Calculated properties

| Formula | Space group | Case | Method | Remark | Result | measured |
|---|---|---|---|---|---|---|
| Ga5AlP6 | Cm | +2% biaxial strain in the (001) plane | PET-OMAD-S+D3(BJ) (machine-learned potential) | - | strain energy per atom 8.743 meV atom⁻¹; mean in-plane stress (negative in compression) 3.478 GPa | - |
| intermetallic Fe2Co3Ni2 | I4mm | - | GGA-PBE | - | formation enthalpy 0.01 eV per atom | - |
| tin aluminum hafnium oxide (SnAl2HfO6) | R3 | - | MACE-MPA-0 (machine-learned potential) | without LO-TO splitting | highest Γ-point phonon frequency 696 1/cm | - |
| manganese niobium sulfide (MnNbS4) | Amm2 | +2.4% biaxial strain parallel to (100), zero out-of-plane strain | rev-vdW-DF2 | - | largest local magnetic moment (spin contribution) 2.567 Bohr magnetons; mean in-plane stress (negative in compression) 3.926 GPa | - |
| intermetallic CoAgAl | P3m1 | lattice parameters set to CoCuAl values | PBE+D2 | - | DOS within ~0.2 eV of EF 0.691 states/eV per atom; average Fermi velocity 3.529 10⁵ m/s; spin polarization P close to the Fermi level -30.34 %; largest local magnetic moment (spin contribution) 0.842 Bohr magnetons | - |
| RuCuAl2 | Cmmm | on the lattice of CoCuAl2 | GGA-PBE | - | DOS within ~0.4 eV of EF 0.503 states/eV per atom | - |
| indium aluminum nitride (InAl2N3) | Cmc2_1 | uniaxial strain ε = +1.5% along [001] | r²SCAN | - | electron effective mass m* 0.25 m0 | - |
| Co3CdN | Pm-3m | spins ferromagnetic | GGA-PBEsol | - | volume 10.9 Å³/atom | Co3CdN (Pm-3m): volume 11.34 Å³/atom (diffraction) |
| lithium manganese indium fluoride (Li2MnInF7) | Imma | - | r²SCAN | - | total magnetic moment per atom 0.00 μB/atom | - |
| CaInNH2 | P-6m2 | - | HSE | - | calculated min. direct gap 1.541 eV | - |
| CdAl2CGe | P3m1 | - | GGA-PBE | doubtful | average distance from each atom to its closest neighbor 2.369 Å; unit-cell edge length c 9.886 Å; average Cd-site bond length (15 nearest neighbors) 3.444 Å | - |
| monoclinic caesium hydrogen sulfate | - | -1.5% biaxial strain parallel to (100), zero out-of-plane strain | GGA-PBE | - | electron effective mass m* 0.50 m0 | - |
| Hf2Ti3NbN6 | C2/m | +2% biaxial strain in the (001) plane | r²SCAN | - | lattice parameter a 16.38 Å; b-axis length 3.162 Å; unit-cell edge length c 5.303 Å; D_calc 8.695 g/cm³; average distance from each atom to its closest neighbor 2.157 Å; shortest bond length from Hf to its first coordination sphere 2.141 Å | - |
| rhombohedral barium titanium oxide | R3m | - | GGA-PBE | without LO-TO splitting | highest Γ-point phonon frequency 534 1/cm | highest zone-centre phonon 522 cm⁻¹ (single crystal, Raman scattering) |
| Ti3Se4Te2 | P-3m1 | - | GGA-PBE | doubtful: it includes the strain energy of another functional's geometry | formation enthalpy -0.96 eV per atom | - |
| strontium scandium tantalum oxide (Sr2ScTaO6) | C2/c | (001)-plane biaxial strain: +1% | GGA-PBEsol | - | volume 13.1 Å³/atom | - |